First-principles data

| Compound | Symmetry | Case | Theory | Remark | V/N [Å3/atom] | experimental value |
|---|---|---|---|---|---|---|
| Y<sub>2</sub>InSbO<sub>7</sub> | No. 40 | - | PBEsol | - | 12.8 | - |
| Ta<sub>3</sub>As | No. 223 | - | HSE06 | - | 16.8 | Ta3As (C2/c): volume = 17.00 Å³/atom (diffraction) |
| ordered ZnS<sub>0.25</sub>Se<sub>0.25</sub>Te<sub>0.5</sub> | No. 8 | - | vdW-DF3-opt2 | - | 24.8 | - |
| fluorite-type PtAl<sub>2</sub> | - | uniaxially strained by -2.4% along [111] | HSE06 | - | 17.0 | unstrained PtAl2 (Fm-3m): volume = 17.20 Å³/atom (diffraction) |
| ordered YNiGe<sub>0.5</sub>Si<sub>0.5</sub> | No. 187 | - | r²SCAN | doubtful: it relaxed to a cell whose proportions differ from the given one's by over 8% | 18.4 | - |
| Ta<sub>3</sub>W<sub>2</sub>Ru | No. 123 | - | PBEsol | - | 16.2 | - |
| Au3Li | P4/mmm | - | PET-OMAD-S (machine-learned potential) | - | 15.8 | Au3Li (Pm-3m): volume = 15.68 Å³/atom (diffraction) |
| ordered Ba<sub>0.5</sub>Ca<sub>0.5</sub> | No. 166 | - | SOGGA11 | - | 63.4 | - |
| ordered InGaS<sub>2.5</sub>Se<sub>0.5</sub> | No. 5 | - | r²SCAN | - | 20.8 | - |
| ScInZnSe<sub>3</sub> | No. 63 | - | PBEsol | - | 23.4 | - |
| Hf<sub>2</sub>VIn | No. 123 | - | PBEsol | - | 19.2 | - |
| AgCu7 | P4/mmm | - | SevenNet-l3i5 (machine-learned potential) | - | 12.6 | - |
| Rb<sub>2</sub>CaMgAs<sub>2</sub> | No. 115 | - | N12 | - | 31.0 | - |
| Nb<sub>5</sub>Mn | No. 123 | - | MS0 | - | 16.6 | - |
| PbRuTeO6 | P312 | -1% biaxial strain in the (0001) plane | HISS | - | 14.0 | - |
| Sc2AgGa3 | P3m1 | - | MACE-MPA-0 (machine-learned potential) | - | 18.6 | - |
| Cs2RbAlF6 | Fm-3m | - | vdW-DF | - | 19.6 | - |
| ordered MgS<sub>0.2</sub>Se<sub>0.8</sub> | No. 71 | - | PBEsol | - | 19.6 | - |
| KTaF<sub>6</sub> | No. 166 | - | PBEsol | - | 16.1 | - |
| SiC | No. 136 | biaxially strained by -1.6% in the (001) plane | GFN1-xTB (tight binding) | - | 11.6 | unstrained SiC (R3m): volume = 10.35 Å³/atom (diffraction) |
| Na<sub>2</sub>PdH<sub>6</sub> | No. 225 | - | PBEsol | - | 10.5 | - |
| CaZnGeH | No. 129 | - | BEEF-vdW | doubtful: it relaxed to a cell whose proportions differ from the given one's by over 8% | 17.6 | - |
| Sc<sub>2</sub>O<sub>2</sub>Se | No. 164 | uniaxially strained by -1% along [0001] | SevenNet-l3i5 (machine-learned potential) | - | 14.7 | - |
| Cu<sub>2</sub>ZnSiO<sub>4</sub> | No. 12 | - | r²SCAN | - | 10.3 | - |